Benchmark for LaSi5 (C2/m)

Band gap. Calculations give 0.00 eV with HSE06 and 0.00 eV with r2SCAN. Experiment gives 0 eV (a metal, no gap).